DFT results

rock-salt CsH [Fm-3m]; BEEF-vdW; calculated E_g (direct) 2.59 eV; vs measured: band gap 4.4 eV (at zero pressure)
cubic CrN, on the r2SCAN structure; G0W0@HSE06; calculated E_g (direct) 2.01 eV
Th3N4 [R-3m]; r2SCAN0; calculated E_g (direct) 3.77 eV
Tl2Hg3Se4 [C2/c]; vdW-DF-cx; calculated E_g (direct) 0.86 eV; vs measured: optical gap 1.57 eV (at an unstated temperature)
Cs2AgF4 [Cmce]; LAK; calculated E_g (direct) 1.22 eV
cryolite-type K3YF6 [P21/c]; GGA-PBE; calculated E_g (direct) 6.54 eV
Ca10Ge16B6O51 [Pba2], on the r2SCAN structure; G0W0@r2SCAN, plus r2SCAN's shift by spin-orbit coupling; calculated E_g (direct) 6.20 eV
rock-salt RbI [Fm-3m], on the r2SCAN+rVV10 structure; G0W0@PBE; calculated E_g (direct) 6.20 eV; vs measured: band gap 6.1 eV (rocksalt)
CaTaO2N [Pmc21]; rev-vdW-DF2; calculated E_g (direct) 1.69 eV; vs measured: CaTaO2N (perovskite, Pnma): optical gap 2.4 eV (powder, 298 K, diffuse reflectance onset)
α-SrTa2O6, on the r2SCAN structure; LC-ωPBE; calculated E_g (direct) 10.36 eV; vs measured: band gap 4.4 eV (orthorhombic)
thenardite (Na2SO4) [Fddd]; GGA-PBE; calculated E_g (direct) 4.98 eV
Ni2Mo3O8 [P63mc]; BEEF-vdW; calculated E_g (direct) 0.59 eV
SrMg3SiN4 [I41/a], on the r2SCAN structure; G0W0@r2SCAN; calculated E_g (direct) 4.66 eV
Pb2(VO)3(SeO3)5 [Pnma]; B3LYP; calculated E_g (direct) 4.09 eV
BaPd(IO3)4 [P1]; LAK; calculated E_g (direct) 2.39 eV; vs measured: band gap 1.97 eV (UV-vis diffuse reflectance)
Zn2MoO4(TeO3) [P21], on the r2SCAN structure; an optimally tuned hybrid with spin-orbit coupling; calculated E_g (direct) 5.61 eV